Computed values

1. hexagonal gadolinium(III) oxide, uniaxial strain ε = -2% along [11$\bar{2}$0]: PBEsol volume per atom 13.8 Å^3/atom; vs experimental value: unstrained Gd2O3 (Ia-3): volume 15.80 Å³/atom (293 K, diffraction)
2. CoNiGeSi [Pmm2], (100) in-plane biaxial strain of -3%, no out-of-plane cell relaxation: PBEsol (remark: doubtful: the average over energy may be far from the value at the Fermi level itself, and can even change the other way) density of states within about 0.2 eV of the Fermi energy 0.497 states/eV per atom
3. silver bismuth disulfide [R$\bar{3}$m], ε = +3.6% along [11$\bar{2}$0], all other strain components zero: HSE06@PBE calculated band gap 0.87 eV; vs experimental value: unstrained AgBiS2 (alloy, Fm-3m): band gap 0.98 eV (295 K, UV-Vis-NIR absorption)
4. SrSiS3 [R3m]: rev-vdW-DF2 volume per atom 20.8 Å^3/atom